Li2O (space group Fm-3m), +4.5% shear strain between [001] and [110]
functional: DFT-PBEsol
lowest ω_opt(Γ) (< 0 if imaginary): 405.2 1/cm
mean clamped-ion dielectric constant: 2.947
static refractive index n(0) averaged over directions: 1.717
experimental value: unstrained Li2O (Fm-3m): electronic permittivity 2.68 (infrared reflectivity); unstrained Li2O (antifluorite (C1), Fm-3m): refractive index 1.644 (at 589 nm)

Ga₂S₃Sb₂Te₃ (space group R3̄m)
functional: rVV10
lowest ω_opt(Γ) (< 0 if imaginary): -133.5 1/cm

F₃FrK₂ (space group P3̄m1)
functional: hybrid DFT (HSE06)
lowest ω_opt(Γ) (< 0 if imaginary): 48.58 1/cm

CNVW₃ (space group Imm2), biaxially strained by -1.5% in the (010) plane
functional: DFT (r2SCAN)
lowest ω_opt(Γ) (< 0 if imaginary): 119.4 1/cm

Al₂InN₄Sc (space group P4̄m2), at 5 gigapascals
functional: DFT (r2SCAN)
lowest ω_opt(Γ) (< 0 if imaginary): 116.7 1/cm

Ba₄CaS₂Se₃ (space group Cm)
functional: DFT-PBEsol
lowest ω_opt(Γ) (< 0 if imaginary): -68.73 1/cm
mean clamped-ion dielectric constant: 5.383
static refractive index n(0) averaged over directions: 2.320

LiSr2AgO4 (space group P4/mmm), +1.5% uniaxial strain along [001]
functional: rVV10
lowest ω_opt(Γ) (< 0 if imaginary): 93.17 1/cm

Ag₃As₂K₃ (space group R3̄m)
functional: DFT-PBEsol
lowest ω_opt(Γ) (< 0 if imaginary): 65.06 1/cm

IrMo₂Ni (space group I4/mmm)
functional: PET-OMat-S (machine-learned potential)
lowest ω_opt(Γ) (< 0 if imaginary): 138.5 1/cm

As₃CdO₆Tl (space group R3)
functional: SevenNet-0 (machine-learned potential)
lowest ω_opt(Γ) (< 0 if imaginary): 32.27 1/cm

SiTiZn₂ (space group P4/mmm), biaxially strained by -1% in the (001) plane
functional: HSEsol
lowest ω_opt(Γ) (< 0 if imaginary): 162.5 1/cm

GaN₄Sc₂Y (space group Pmmm)
functional: DFT-PBEsol
lowest ω_opt(Γ) (< 0 if imaginary): -119.7 1/cm

NZr₂ (space group R3̄m)
functional: PET-OMat-S (machine-learned potential)
lowest ω_opt(Γ) (< 0 if imaginary): 148.4 1/cm

Ag₂CdSSnTe₃ (space group Cm), ε_[010] = -3%, uniaxial
functional: DFT (r2SCAN)
lowest ω_opt(Γ) (< 0 if imaginary): 27.16 1/cm

BaZnGe (space group P63/mmc), on the lattice of CaZnGe
functional: DFT-PBEsol
lowest ω_opt(Γ) (< 0 if imaginary): -45.30 1/cm

Se₆SnTaTi (space group P3m1)
functional: rVV10
lowest ω_opt(Γ) (< 0 if imaginary): 19.27 1/cm